Computed values

According to DFT-LDA, K3Na5S4 (P-43m) has a volume of 25.4 Å³ per atom. According to PBE+rVV10L, Ca3BN3 (P4/mmm) (-3.6% biaxial strain in the (001) plane) has a volume of 13.9 Å³ per atom. In experiments on unstrained Ca3BN3 (P4/mmm), the volume is 14.78 Å³/atom (diffraction). At the GGA-PBEsol level, tetragonal GaAgTe2 (No. 122) shows a volume of 29.8 Å³ per atom. In the lab, GaAgTe2 (I-42d) shows a volume of 29.51 Å³/atom (diffraction). According to r²SCAN, CaC2-I (I4/mmm) (+3% uniaxial strain along [110]) has a volume of 16.4 Å³ per atom. Experiment gives unstrained CaC2 (P-1) a volume of 16.32 Å³/atom (diffraction). At the PET-MAD-S 1.6+D3(BJ) (machine-learned potential) level, rock-salt ZnO (Fm-3m) shows a volume of 9.6 Å³ per atom. In the lab, ZnO (P63mc) shows a volume of 11.90 Å³/atom (298 K, diffraction). At the DFT-LDA level, BPSe4 (I-4) shows a volume of 21.4 Å³ per atom. At the GGA-PBEsol level, B2 AuZn (Pm-3m) shows a volume of 15.3 Å³ per atom. In experiments on AuZn (Pm-3m), the volume is 15.48 Å³/atom (diffraction). According to r²SCAN, GaSb (biaxial ε∥ = +1%, (001) plane) has a volume of 29.2 Å³ per atom. At the rev-vdW-DF2 level, tetragonal ScLiO2 (No. 141) shows a volume of 10.2 Å³ per atom. At the GGA-PBEsol level, tetragonal CSi5 (No. 119) shows a volume of 16.4 Å³ per atom. At the MACE-MPA-0+D3(BJ) (machine-learned potential) level, rutile SnO2 (No. 136) (biaxial ε∥ = -3%, (001) plane) shows a volume of 11.9 Å³ per atom. Measurements on unstrained SnO2 (P42/mnm) find a volume of 11.92 Å³/atom (diffraction). According to GGA-PBE, L12 In3Y has a volume of 24.9 Å³ per atom. Measurements on it find a volume of 24.33 Å³/atom (diffraction). At the GGA-PBEsol level, orthorhombic FeAs2 (No. 58) shows a volume of 14.7 Å³ per atom. As measured, it has a volume of 15.19 Å³/atom (diffraction). At the PBE+D4 level, KCl shows a volume of 31.7 Å³ per atom. When it is measured, the volume is 31.08 Å³/atom (298 K, diffraction). At the DFT-LDA level, tetragonal MgNaAs (No. 129) (biaxial ε∥ = +1%, (001) plane) shows a volume of 22.1 Å³ per atom. As measured, unstrained MgNaAs (P4/nmm) has a volume of 23.26 Å³/atom (diffraction). At the r²SCAN level, YGaN2 (P-4m2) shows a volume of 14.7 Å³ per atom. According to WC, fluoroperovskite CaCsF3 (at p = 6 GPa) has a volume of 16.6 Å³ per atom. At the GGA-PBEsol level, clausthalite (PbSe) (biaxial ε∥ = -1.6%, (001) plane) shows a volume of 27.5 Å³ per atom. In experiments on unstrained PbSe (Fm-3m), the volume is 28.67 Å³/atom (298 K, diffraction). At the EAM (force field) level, L12 Pd3Ti (No. 221) shows a volume of 15.7 Å³ per atom. As measured, it has a volume of 13.94 Å³/atom (diffraction). At the rSCAN level, hexagonal SiGe (No. 187) shows a volume of 21.4 Å³ per atom. According to DFT-LDA, PtS (P42/mmc) has a volume of 18.0 Å³ per atom. When it is measured, the volume is 18.36 Å³/atom (diffraction). According to GFN1-xTB (tight binding), AlAs (+0.5% strain applied along the [001] axis) has a volume of 21.7 Å³ per atom. Measurements on unstrained AlAs (F-43m) find a volume of 22.67 Å³/atom (diffraction). At the PET-MAD-S 1.6+D3(BJ) (machine-learned potential) level, rhombohedral GaBP2 (No. 160) (biaxial ε∥ = +2%, (0001) plane) shows a volume of 16.0 Å³ per atom. At the GGA-PBEsol level, Ta2NbN3 (P-62m) shows a volume of 11.2 Å³ per atom.